r²SCAN gives CdS in P63mc, No. 186 a V/N of 25 Å^3/atom. Experiment gives CdS (F-43m) a volume of 24.81 Å³/atom (diffraction). GGA-PBE gives wurtzite MgTe (+1.6% equibiaxial strain in (11-20)) a V/N of 35 Å^3/atom. Measurements on unstrained MgTe (P63mc) find a volume of 33.00 Å³/atom (diffraction). LAK predicts that MoZrN2 in P-6m2 has a V/N of 11 Å^3/atom. PBEsol+D3 gives ZnSiN2 in R3m, No. 160 (pressure: 3 GPa) a V/N of 10 Å^3/atom. WC gives Co3PdSi4 in R3 (+2% biaxial strain in the (10-10) plane) a V/N of 12 Å^3/atom. MACE-MPA-0 (machine-learned potential) gives NaYZr2O6 in Amm2 (started as Cm) a V/N of 15 Å^3/atom. r²SCAN predicts that α-Zr in P63/mmc, No. 194 (pressure: 8 GPa) has a V/N of 22 Å^3/atom. Experiment gives Zr (P63/mmc) at ambient pressure a volume of 23.28 Å³/atom (diffraction). LDA predicts that GeSi2 in C2/m, No. 12 has a V/N of 20 Å^3/atom. PBE+D3(BJ) predicts that Ti2Sn3S5Se5 in P3m1, No. 156 (+1.5% equibiaxial strain in (0001)) has a V/N of 23 Å^3/atom. EAM (force field) gives TiMo in Cmmm, No. 65 (pressure: 16 GPa) (remark: doubtful: it relaxed to a cell whose proportions differ from the given one's by over 8%) a V/N of 15 Å^3/atom. rev-vdW-DF2 predicts that TiTaSeTe3 in P3m1, No. 156 has a V/N of 26 Å^3/atom. MACE-MPA-0 (machine-learned potential) gives YSc2In3N6 in Cm (+2.4% biaxial strain in the (001) plane) a V/N of 13 Å^3/atom. PBE+D3(BJ) predicts that ordered MoSe1.5Te0.5 in P-3m1, No. 164 has a V/N of 21 Å^3/atom. GGA-PBEsol predicts that ZnSnO3 in R32, No. 155 has a V/N of 11 Å^3/atom. EAM (force field) predicts that Fe2PdPt3Ni2 in Pmmm, No. 47 has a V/N of 13 Å^3/atom. PET-OMat-S (machine-learned potential) predicts that LiMnS2 in R-3m (remark: not the ground state) has a V/N of 16 Å^3/atom.